DFT results

Compound, Space group, System, Functional, Remark, Result, expt.
ScSbSe3, R3m, "carriers: electrons, per-atom: 0.05", r2SCAN meta-GGA, -, superconducting temperature with 0.05 electrons per atom in r2SCAN 14.6 K; superconducting temperature by anisotropic theory with 0.05 electrons per atom in r2SCAN 15.1 K; electron-phonon coupling λ with 0.05 electrons per atom in r2SCAN 2.81; logarithmic mean energy of the phonons that couple with 0.05 electrons per atom in r2SCAN 5.2 meV, -
TlScO3, R3c, (10-14) surface, r2SCAN meta-GGA, may be polar, surface energy 1.36 J/m², -
V2MnOs, Fm-3m, -, r2SCAN meta-GGA, -, calculated band gap 0.00 eV, -
Pt2Ga2O7, C2/m, -, r2SCAN meta-GGA, -, density 7.27 g/cm³; energy above competing phases 37 meV/atom; cohesive energy 4.61 eV/atom, -
TiBeGe, P63/mmc, (10-12) facet, r2SCAN meta-GGA, -, work function 4.56 eV, -
TiTa10Nb3C7, P3m1, -, r2SCAN meta-GGA, -, density 12.76 g/cm³; energy above competing phases 24 meV/atom; cohesive energy 8.13 eV/atom; states at Fermi level 0.27 per eV per atom, -
LaAuO, R-3m, -, optB86b-vdW, -, formation energy -2.25 eV per atom, -
CaY3O2N2, P3m1, -, r2SCAN meta-GGA, -, least plasma energy over polarisations 0.06 eV; ratio of the second-greatest to the greatest of the three principal plasma energies 1; share of sunlight that a flat surface absorbs 80 %; transmittance of daylight through a film 10 nm thick 83 %; plasmonic quality −ε1/ε2 at 633 nm 0.00; reflectance at 633 nm 16 %, -
MgPdBe4, F-43m, -, r2SCAN meta-GGA, -, volume 10.3 Å³ per atom, -
Lu2Bi2Ti3O12, P21/c, temperature: 300, r2SCAN+U, -, share of the heat-carrying phonons' scattering that is by four-phonon collisions at 300 K by the Boltzmann equation in r2SCAN+U 12.0 %; free path beyond which half of the heat is carried at 300 K by the Boltzmann equation in r2SCAN+U 9.3 nm, -
LaMg3Sb3, P63/mmc, -, HSEsol, -, net magnetic moment 0.00 μB per atom, -
Pb4HfTi3O12, R-3m, -, HSE06 hybrid DFT, -, formation energy -2.21 eV per atom, -
KTlRe2O8, P-1, (110) facet, r2SCAN meta-GGA, -, ionization potential 6.54 eV, -
LuSc6Se8, P63mc, -, r2SCAN meta-GGA, -, density 5.43 g/cm³; cohesive energy 5.17 eV/atom; states at Fermi level 0.329 per eV per atom, -
Hf6Ni5Sb8, I-4, -, r2SCAN meta-GGA, -, density 10.64 g/cm³; energy above competing phases 73 meV/atom; cohesive energy 4.87 eV/atom, -
KO2, Cmce, -, HSE06+D3, -, formation energy -0.92 eV per atom, "KO2 (tetragonal, I4/mmm): formation enthalpy -284.5 kJ/mol, or -0.9829 eV/atom (298 K)"
CaNi3B, Pm-3m, (211) facet, r2SCAN meta-GGA, -, surface energy 1.49 J/m², -
NaLiC12, P6/mmm, spin-orbit: if heavy, isotropic Eliashberg theory in r2SCAN, -, "superconducting temperature by isotropic Eliashberg theory in r2SCAN, with any correction for spin-orbit coupling 0.8 K", -
In2Se2S, P61, -, HSE06 hybrid DFT, -, calculated least direct gap 2.11 eV, -
HfAuSn, F-43m, (331) facet, r2SCAN meta-GGA, -, surface energy 0.79 J/m², -
PbLuCuSe3, Pnma, -, HSE06 hybrid DFT, -, net magnetic moment 0.00 μB per atom, -
TbReCo, Cmcm, -, "r2SCAN, Reuss's bound at 300 K", -, Reuss bulk modulus at 300 K by r2SCAN 131.5 GPa, -
Mg4Pt7Ga6, Im-3m, -, "Eliashberg theory (on r2SCAN's linear response, with PBEsol's spin-orbit correction)", -, "product of λ and the phonons' mean square energy in r2SCAN, with any correction for spin-orbit coupling 110 meV²; logarithmic mean energy of the phonons that couple 12.4 meV", -
AgCu3O2, R-3m, temperature: 300, "derived from AMSET without the carriers' screening of phonons (r2SCAN's bands fitted to HSE06's, with spin-orbit coupling), and from the phonons' Boltzmann equation (r2SCAN+U)", -, peak figure of merit with holes at 600 K for the lattice scaled from 300 K 0.39, -
EuTa2WS6, Amm2, temperature: 300, "Boltzmann equation in PET-OMat, on a structure that the potential relaxed and DFT didn't", -, share of the lattice thermal conductivity that is tunnelling between modes at 300 K by the Boltzmann equation in a learned potential 0.46 %; share of the heat-carrying phonons' scattering that is by four-phonon collisions at 300 K by the Boltzmann equation in a learned potential 9.3 %; free path beyond which half of the heat is carried at 300 K by the Boltzmann equation in a learned potential 67.3 nm; lattice thermal conductivity along a at 300 K by the Boltzmann equation in a learned potential 3.98 W/(m K); lattice thermal conductivity along b at 300 K by the Boltzmann equation in a learned potential 22.53 W/(m K); lattice thermal conductivity along c at 300 K by the Boltzmann equation in a learned potential 10.23 W/(m K), -
Sc8Hf3TaN12, C2/m, "double counting: following, bands: r2scan, kelvin: 600, wavelength: 633", "r2SCAN+DMFT at 600 K with no U on the anions, paramagnetic", -, "energy of the lowest plasmon by DMFT, for the best-conducting or the mean polarisation 2.30 eV", -
YSn2, Cmcm, spin-orbit: if heavy, "the bands' velocities (r2SCAN, with PBEsol's spin-orbit correction)", -, "plasma energy in r2SCAN, with any correction for spin-orbit coupling 4.90 eV", -
NaLi2Bi, Fm-3m, "temperature: 300, bands: hse06, carriers: electrons, doping: 19", "AMSET without the carriers' screening of phonons (r2SCAN's bands fitted to HSE06's, with spin-orbit coupling)", -, Seebeck coefficient with 10¹⁹ electrons per cm³ at 300 K by AMSET -220 μV/K; peak power factor with electrons at 300 K by AMSET 10.3 μW/(cm K²); peak power factor with electrons at 300 K by AMSET along the best axis 10.3 μW/(cm K²); ratio of the best axis's peak power factor with electrons at 300 K by AMSET to the worst axis's at that doping 1.0; peak figure of merit with electrons at 300 K for an assumed lattice 0.24, -
bismuth sesquioxide, Iba2, -, r2SCAN meta-GGA, -, electronic permittivity by r2SCAN 5.60, -
Ag2ZnSiS4, Pc, -, HSE06 hybrid DFT, -, calculated band gap 3.00 eV, "optical gap 3.28 eV (at an unstated temperature, by diffuse reflectance spectroscopy)"
Bi2Ge2O7, P21/c, (10-2) surface, r2SCAN meta-GGA, -, ionization potential 5.79 eV, -
Ca5Pb3Zr8O24, Pmc21, -, r2SCAN meta-GGA, -, volume 13.4 Å³ per atom, -